First-principles data

Formula; Space group; Theory; V/N [A^3/atom]; observed
K2Mg2AsBi; P4mm, No. 99; DFT (LDA); 28.5; -
TiPt2CuAl2; P2/m; PET-OMat-S (machine-learned potential); 15.3; -
PbSiGe2; Amm2, No. 38; vdW-DF2; 30.1; -
Ni2TiTaSr2As4; C222, No. 21; SCAN+rVV10; 20.1; -
iridium phosphide IrP2; P2_1/c, No. 14; DFT (r2SCAN); 15.3; -
Au3Cu; P63/mmc; EAM (force field); 15.3; Au3Cu (Pm-3m): volume 15.58 Å³/atom (diffraction)
SnCd3S2Te2; Pmm2, No. 25; PET-OMat-S (machine-learned potential); 25.7; -
AlB2AsPSb; Cm, No. 8; hybrid DFT (HSE06); 17.4; -
Mg5AgSn4; P4/mmm; PET-OMAD-S (machine-learned potential); 22.0; -
Hf-Sc-Ni-Al compound HfScNi2Al10; I4/mmm, No. 139; DFT (PBEsol); 15.9; -
Co-Pt-Ni compound Co4PtNi3; R3m, No. 160; DFT (r2SCAN); 11.5; -
Al2Ni2TaTiSi2; Pmm2, No. 25; DFT (PBEsol); 13.6; -
barium tin rhodium germanide BaSnRhGe2; Fmm2, No. 42; DFT (r2SCAN); 23.0; -
Pt10Lu2AsP; I4/mmm, No. 139; DFT (PBEsol); 16.1; -
Mo2S2SeTe; Cm, No. 8; HSE06+D3; 20.3; -
Sr-Cu-Ga compound Sr2CuGa; R3m, No. 160; DFT (PBEsol); 32.0; -
Ag-Cu compound Ag5Cu4; I4/mmm, No. 139; DFT (PBEsol); 14.3; -
Fe-Co-Ni compound FeCo2Ni2; I4mm, No. 107; DFT (PBEsol); 10.5; -
Sr5N2Se2; C2/m, No. 12; MACE-MPA-0 (machine-learned potential); 27.2; -
cesium telluride CsTe; Pbam, No. 55; PET-OMat-S+D3(BJ) (machine-learned potential); 43.9; -
Ru-Rh-Pd compound RuRh2Pd; P4/mmm, No. 123; DFT (PBEsol); 13.7; -
V-Ni-Ga compound VNiGa; P6_3/mmc, No. 194; DFT (PBEsol); 12.3; -
barium iron tantalum oxide Ba3FeTa2O9; P-3m1, No. 164; DFT (r2SCAN); 13.7; -
In4N3As; P3m1; DFT (r2SCAN); 18.3; -
Pd4Zr3Sb2As2; I-42m, No. 121; DFT (r2SCAN); 21.6; -
La-Ni-Ga compound LaNi2Ga; P6_3/mmc, No. 194; DFT (r2SCAN); 18.2; -
Au-Sn-Bi compound Au2SnBi; Pmmn, No. 59; WC; 24.3; -
Nb-Ni-Pt compound Nb2NiPt; C2/m, No. 12; PET-OMat-S (machine-learned potential); 15.6; -
ordered Pt2Al0.5Ga0.5; Pmc2_1, No. 26; DFT (r2SCAN); 14.8; -
ε-FeSi; P2_13, No. 198; DFT (r2SCAN); 10.7; -
ordered Hf0.5Ti0.5Te; P-62m, No. 189; DFT (PBEsol); 21.7; -
delafossite CuAlO2; R-3m; r2SCAN+D3(BJ); 9.8; volume 10.04 Å³/atom (diffraction)